Simulation summary

Crystal & Space group & System & Method & Remark & Result & lab value \\
\hline
V2WAu2C2 & P63/mmc, hexagonal & - & DFT (r2SCAN) & - & E_form -0.22 eV per atom & - \\
WBS4 & P21, monoclinic & - & r2SCAN+rVV10 & - & net spin moment 0.00 μB per atom & - \\
CsRbS & F-43m & - & vdW-DF-cx & - & net spin moment 0.00 μB per atom & - \\
GeS2 (germanium disulfide) & I-42d, tetragonal & - & hybrid DFT (HSE06) & - & volume 85.3 Å3/atom & GeS2 (P21/c): volume = 25.78 Å³/atom (diffraction) \\
CuCrO4 & Cmcm & element: Cu & PBEsol+U+V & - & average Hubbard interaction ⟨U⟩ by the linear-response (LR) method 9.69 eV; metal–ligand Hubbard ⟨V⟩ (LR) 1.20 eV; d-state share of the valence band edge calculated with PBEsol+U+V 9 % & - \\
(001)-oriented Sc2Rh3Cd2 surface & I4/mmm, tetragonal & - & DFT (r2SCAN) & - & r2SCAN E_ads(H2O, molecular) -0.25 eV & - \\
TeSeO4 & Ima2, orthorhombic & - & DFT (r2SCAN) & - & shear modulus G 22 GPa; E 56 GPa & - \\
K3Li4Ba4Zn4InF24 & P-43m, cubic & - & hybrid DFT (HSE06) & - & calculated band-gap energy 5.82 eV & - \\
(001)-oriented BiCuS surface & P1, triclinic & - & the study of adsorption in HSE06 (starting from r2SCAN's structures) & on one of two sides that nearly tie & HSE06 adsorption energy of COOH 0.38 eV; HSE06 adsorption energy difference (COOH minus HCOO) 1.050 eV & - \\
petedunnite (CaZnSi2O6) & C2/c, monoclinic & - & hybrid DFT (HSE06) & - & calculated minimum vertical gap between the valence and conduction bands 6.36 eV & - \\
BaBiO2(NO3) & Cm, monoclinic & (13-1) slab & DFT (r2SCAN) & - & surface formation energy 0.40 J/m^2 & - \\
(103)-oriented Mn2RuIr3 surface & P4/mmm, tetragonal & slab: large & DFT (r2SCAN) & - & DFT-r2SCAN adsorption energy of atomic nitrogen -0.21 eV; DFT-r2SCAN adsorption energy of atomic oxygen -0.39 eV; r2SCAN adsorption energy of N relative to that of O 0.18 eV & - \\
Cs2Ga2O(BO3)2 & P-31c & - & DFT (r2SCAN) & - & net spin moment 0.00 μB per atom & - \\
Ta3Si & P42/n, tetragonal & dilute Ru dopant & DFT (r2SCAN) & - & solution energy of Ru on the Ta site -0.04 eV; solution energy of Ru on the Ta site at saturation 0.93 eV; relaxation volume of Ru on the Ta site -4.9 Å³; Eb(Ru_Ta–vacancy) 0.27 eV & - \\
Sr3Cu2O6 & I4/mmm, tetragonal & - & DFT (r2SCAN) & with most of the surface rearranged & elongation of the Wulff shape 1; particle flatness (Wulff model) 1.27; average surface energy γ_avg of the Wulff particle 0.78 J/m^2; E_f of a 5 nm nanoparticle -1.894 eV per atom; equilibrium morphology sphericity 0.90 & - \\
UZrN2 & R-3m, rhombohedral & neutral vacant N site (VN) & DFT (r2SCAN) & - & vacancy-induced change in total magnetic moment 0.84 Bohr magnetons & - \\
Mg2TiO4 (magnesium orthotitanate) & P4122, tetragonal & H interstitial (H_i) & the study of a defect (r2SCAN, against HSE06's band edges, with one trapped carrier's self-interaction removed) & - & defect formation enthalpy at mid-gap EF under the growth conditions most favourable to the defect 0.63 eV & - \\
(0001)-oriented SrZr2CN2 surface & P-3m1, trigonal & - & DFT (r2SCAN) & - & surface formation energy 1.53 J/m^2 & - \\
Cu3Zr8N12 & R-3m & - & DFT (PBEsol) & - & net spin moment 0.00 μB per atom & - \\
Sn3SiO4(PO4)2 & P1, triclinic & - & DFT (r2SCAN) & - & shear modulus G 48 GPa; E 111 GPa & - \\
Ca5(PO4)3F (calcium fluoride phosphate) & P63/m, hexagonal & - & r2SCAN+U, scaled to measurement & - & r²SCAN+U emission energy Eem of Mn²⁺ 2.31 eV & - \\
Ta4O5 & Cmmm, orthorhombic & - & DFT (r2SCAN) & - & E_form -2.38 eV per atom & - \\
CoO2 & P-31m & - & r2SCAN+U+rVV10 & - & largest atomic magnetic moment 2.79 Bohr magnetons; magnetic polarization J 0.00 T; energetic preference for ferromagnetism over the lowest-lying alternative ordering -665 meV per magnetic atom & - \\
CaTa2O4 & Pbcm & - & the study of doping limits (r2SCAN, against HSE06's band edges) & - & CBM energy minus n-type Fermi-level pinning energy 1.33 eV & - \\